Q: What does r²SCAN give for anticotunnite lithia (-0.5% strain applied along the [010] axis) (remark: without LO-TO splitting)?
A: The top optical phonon is 689 cm⁻¹.
As measured, unstrained Li2O (antifluorite, Fm-3m) has a highest zone-centre phonon of 520 cm⁻¹ (powder, Raman spectroscopy).

Q: What does SevenNet-0+D3(BJ) (machine-learned potential) give for monoclinic Cu4SnSiS6 (Cm) (remark: without LO-TO splitting)?
A: The top optical phonon is 503 cm⁻¹.

Task: estimate the r²SCAN result for CaCuF6 (R-3) (remark: without LO-TO splitting).
Answer: top optical phonon 571 cm⁻¹

Q: What does PBEsol give for monoclinic ZnN6 (C2) (+1% strain applied along the [100] axis) (remark: without LO-TO splitting)?
A: The top optical phonon is 2219 cm⁻¹.

Q: What does HSE06 give for L12 Pt3In ((111)-plane biaxial strain: +0.8%) (remark: without LO-TO splitting)?
A: The top optical phonon is 183 cm⁻¹.

Q: What does PET-OMAD-S (machine-learned potential) give for tetragonal BaCdAl (I4/mmm) (lattice parameters set to BaMgAl values) (remark: without LO-TO splitting)?
A: The top optical phonon is 222 cm⁻¹.

Q: What does MACE-MPA-0 (machine-learned potential) give for tetragonal MgYNO (P4/mmm) (remark: without LO-TO splitting)?
A: The top optical phonon is 510 cm⁻¹.

Q: What does PBEsol give for hexagonal Be3N2 (triberyllium dinitride) (P63/mmc) (remark: without LO-TO splitting)?
A: The top optical phonon is 1108 cm⁻¹.